Calculated properties

When the (10-14) surface of LiTbSe2 (R-3m) (ending in LiTbSe2 over LiTbSe2, from the bulk band edges) is calculated with hybrid DFT (HSE06) (remark: 4f levels left out), the ionization energy is 5.48 eV.

We ran hybrid DFT (HSE06) on a KSm(SO4)2·H2O(110) slab (P2_1/c, #14) (O-terminated, with KO and KH beneath, from the bulk band edges) (remark: 4f levels left out) and found that its ionization energy is 8.28 eV.

When a KBiP2S6(10-1) slab (P2_1, #4) (S-terminated, with 2 S beneath, from the bulk band edges) is calculated with DFT (r2SCAN), the ionization energy is 6.14 eV.

When a Li3Sr2NbN4(001) slab (Pnnm, #58) (Li2SrN2-terminated, with Li2Sr2Nb2N4 beneath, from the bulk band edges) is calculated with DFT (r2SCAN), the ionization energy is 3.03 eV.

When the (0001) surface of gallium(II) sulfide (GaS) (R3m, #160) (S-terminated, with Ga beneath, from the bulk band edges) is calculated with r2SCAN+rVV10, the ionization energy is 5.78 eV. In experiments on GaS (P63/mmc), the ionisation energy is 6.5 eV (ultraviolet photoemission in ultrahigh vacuum).

When an Ag3FeV2O8(100) slab (C2/c, #15) (terminated by AgO (out of AgVO2), with VO (out of AgVO2) and O beneath, from the bulk band edges) is calculated with r2SCAN+U, the ionization energy is 6.40 eV.

When a TlNdP2S7(110) slab (P2_1/c, #14) (S-terminated, with TlS beneath, from the bulk band edges) is calculated with r2SCAN+rVV10 (remark: 4f levels left out), the ionization energy is 6.38 eV.

When the (10-10) surface of YF3 (P-3c1) (ending in F over YF, F and F, from the bulk band edges) is calculated with hybrid DFT (HSE06), the ionization energy is 9.47 eV.

When a Ba3SrCa2Te6(100) slab (C2/m, #12) (Te-terminated, with BaCaTe beneath, from the bulk band edges) is calculated with r2SCAN+rVV10, the ionization energy is 4.72 eV.

We ran DFT (r2SCAN) on the (100) surface of Ru2TiSi (Fm-3m) (ending in half a plane of Ru over TiSi, from the bulk band edges) and found that its ionization energy is 3.27 eV.

We ran hybrid DFT (HSE06) on a Sr3AlN3(001) slab (P2_1/c, #14) (Sr-terminated, with N beneath, from the bulk band edges) and found that its ionization energy is 2.49 eV.

We ran hybrid DFT (HSE06) on a 57R-silicon carbide(10-14) slab (R3m, #160) (terminated by Si (out of Si4C4), with C (out of SiC), Si (out of SiC), a half-occupied layer of Si4C4, 2 C (out of SiC2), 2 Si, C, Si, a half-occupied layer of C, SiC (out of Si2C) and Si beneath, from the bulk band edges) and found that its ionization energy is 6.13 eV. In experiments on SiC (phase not stated), the ionisation energy is 6.46 eV (p-type; sum of electron affinity and band gap).

We ran r2SCAN+U on a MgW2O6(100) slab (Pmn2_1, #31) (MgO2-terminated, with 2 O beneath, from the bulk band edges) and found that its ionization energy is 4.51 eV.

When the (01-12) surface of KIn3Cr2O8(OH)6 (R-3m) (ending in O over 2 O, O and Cr, from the bulk band edges) is calculated with hybrid DFT (HSE06), the ionization energy is 8.71 eV.

When a C12H10Dy2O16(1-10) slab (P-1, #2) (HO-terminated, with H and H beneath, from the bulk band edges) is calculated with hybrid DFT (HSE06) (remark: 4f levels left out), the ionization energy is 8.15 eV.

When the (101) surface of powellite (calcium molybdate) (O-terminated, with O, Mo and O beneath, from the bulk band edges) is calculated with DFT (r2SCAN), the ionization energy is 9.33 eV.